According to HSE06, Pb2SSe [R-3m, no. 166] (biaxial ε_∥ = +3%, (11-20) plane) has a calculated direct band gap of 0.995 eV. As measured, unstrained PbS0.5Se0.5 (alloy, Fm-3m) has a band gap of 0.33 eV (300 K). According to GW (G₀W₀@PBE), AlGaN2 [P3m1, no. 156] (biaxial ε_∥ = +1.6%, (0001) plane) has a calculated direct band gap of 4.045 eV. At the HSEsol level, TiO2 [P3121] shows a calculated direct band gap of 5.218 eV. In experiments on TiO2 (anatase, I41/amd), the smallest direct gap is 3.98 eV (experiment quoted from earlier work). At the HSE06@PBE level, double perovskite AgCs2F6In [Fm-3m, no. 225] (-1.5% uniaxial deformation along [001]) shows a calculated direct band gap of 3.977 eV. At the HSE06@PBE level, Cd4SeTe3 [Cm, no. 8] (biaxial ε_∥ = -1.2%, (100) plane) shows a calculated direct band gap of 1.121 eV. According to HSE06+D3(BJ), AsBiRb6 [P4/mmm, no. 123] (1.5 GPa) has a calculated direct band gap of 0.890 eV. According to HSE06@PBE, BGa3N8Sb4 [Pm, no. 6] has a calculated direct band gap of 1.407 eV. At the PBE+D3 level, MgZn3S2Se2 [P3m1] (-2.25% uniaxial strain along [0001]) shows a calculated direct band gap of 1.841 eV.